Compound, Symmetry, System, Method, Atomic volume [Å3/atom], observed
Pb4S2SeTe, "I-4m2, tetragonal", P = 1.5 GPa, AM05, 27.9, -
chalcopyrite CdGeP2, "I-42d, tetragonal", "(110) biaxial strain, ε = -3%", HISS, 21.3, unstrained CdGeP2 (I-42d): volume = 22.15 Å³/atom (diffraction)